First-principles data

[PBEsol] HfZrIn6 (I4mm): atomic volume = 21.6 Å³/atom
[ωB97X] Ba2Sr2Sb2O (I4/mmm): theoretical E_gap = 5.10 eV
[LDA] HfRhIn5 (P4/mmm): density of states N(E) averaged over approximately E_F ± 0.2 eV = 0.408 states/eV per atom
[PBEsol] L21 HfNi2Sn: C44 = 82.36 GPa, polycrystalline Poisson's ratio ν (Hill average) = 0.357, aggregate compressional wave velocity V_P = 4.591 km/s, S-wave velocity of the polycrystalline material = 2.166 km/s, elastic Debye temperature θ_D = 294.9 K [experiment: Debye temperature 280 K (Heusler)]
[r²SCAN] Sc5Bi4Te (I4/mmm), lattice parameters set to Sc5Bi4Se values: theoretical E_gap = 0.00 eV
[r²SCAN] ZrMoSn2S8 (C2/m), uniaxially strained by -2.4% along [100]: lattice parameter a = 12.32 Å, unit-cell edge length b = 7.495 Å, lattice parameter c = 7.126 Å, theoretical density = 4.097 g/cm³, average nearest-neighbor distance ⟨d_NN⟩ = 2.484 Å, minimum first-shell distance around Mo = 2.412 Å
[SevenNet-0 (machine-learned potential)] VB (Pnma): atomic volume = 9.2 Å³/atom [experiment: VB (Cmcm): volume 9.16 Å³/atom (295 K, diffraction)]
[mBEEF] V3C (Pmmn): density of states N(E) averaged over approximately E_F ± 0.2 eV = 0.564 states/eV per atom
[HISS] Ru2PtAl3 (Cmmm): theoretical E_gap = 0.00 eV
[OFR2] hexagonal close-packed aluminium, uniaxially strained by +0.8% along [0001] (remark: doubtful: the k-mesh, or the interpolation on it, may be too coarse): strain energy E_s = 0.729 meV/atom, longitudinal stress in uniaxial tension (+) or compression (−) = 1.581 GPa
[evGW@r²SCAN] C14H16Ag2N6O8 (P-1): theoretical min. direct gap = 6.194 eV
[r²SCAN] TaSiC2 (P3m1): lattice parameter a = 3.222 Å, lattice parameter c = 27.33 Å, theoretical density = 7.873 g/cm³, average nearest-neighbor distance ⟨d_NN⟩ = 1.961 Å
[LDA] FeCo2In (P4/mmm): μ_orb of the most magnetic element = 0.088 Bohr magnetons
[PET-OMat-S (machine-learned potential)] InGa5AsSb5 (P3m1), uniaxially strained by +2.4% along [0001]: atomic volume = 30.4 Å³/atom
[MS1] Hf3Ta3Si4 (Amm2): atomic volume = 16.5 Å³/atom
[LDA] tin(II) selenide (I4/mmm), lattice parameters set to PbSe values: median ħω of optical transitions = 2.029 eV
[PBEsol+DMFT] ZrFe6P4 (P-6m2): maximum dynamically screened moment of a d shell in the paramagnetic state = 0.270 Bohr magnetons, highest instantaneous on-site magnetic moment of the d electrons = 1.694 Bohr magnetons, m*/m_band = 1.401
[PET-MAD-S 1.6 (machine-learned potential)] Ca2PtPdPb4 (Amm2) (remark: doubtful: it relaxed to a cell whose proportions differ from the given one's by over 8%): formation energy from the elements = -0.57 eV/atom
[LAK] Ti2VSi3 (Amm2): theoretical E_gap = 0.00 eV
[PBEsol] zinc metasilicate (R32): m_e* = 0.32 m_e
[PBEsol] Cs2SO3 (P-3m1): static dielectric constant = 8.4
[r²SCAN] Mn3Ga5 (Pmmm): formation energy from the elements = -0.13 eV/atom
[LDA] Al6Se5S (P3m1), biaxial ε_∥ = +1.5%, (0001) plane: m_e* = 0.48 m_e
[SOGGA11] Sc3ZrPd2 (P4/mmm): formation energy from the elements = -0.59 eV/atom
[MACE-MPA-0 (machine-learned potential)] Cd2GeSe4 (I-42m): Hill shear modulus = 11.63 GPa, Hill Young's modulus E_H = 30.22 GPa, energy relative to the Aem2 phase = -61.29 meV/atom, polycrystalline Poisson's ratio ν (Hill average) = 0.299, aggregate compressional wave velocity V_P = 2.890 km/s, S-wave velocity of the polycrystalline material = 1.548 km/s
[WC] RuYF6 (R-3m): net magnetization = 0.12 μ_B/atom
[CHGNet 0.3.0 (machine-learned potential)] CdSc2O4 (Fd-3m), under an applied pressure of 4 GPa: Hill shear modulus = 36.15 GPa, Hill Young's modulus E_H = 100.4 GPa, C11 = 180.4 GPa, C12 = 135.1 GPa, C44 = 49.44 GPa, polycrystalline Poisson's ratio ν (Hill average) = 0.389
[PET-OMAD-S (machine-learned potential)] Ta5NbC3 (P31m) (remark: without LO-TO splitting): highest optical phonon frequency at Γ = 689 cm^-1
[PET-OMat-S (machine-learned potential)] ordered Hf0.75Zr0.25Fe2 (R3m): atomic volume = 14.1 Å³/atom
[HSE06] Pb5Ge4Si7 (Pm): theoretical E_gap = 0.00 eV
[r²SCAN] BiCuO2 (R-3m): lowest ω_opt(Γ) (< 0 if imaginary) = 16.24 cm^-1
[PBEsol] Mo4AlSn (I422): atomic volume = 16.6 Å³/atom